How well do first-principles methods describe NaFeW2O8 (P2/c)?

Band gap: calculated: r2SCAN+U 2.73 eV; HSE06 hybrid DFT 3.70 eV | experiment: 2.3 eV (powder, optical)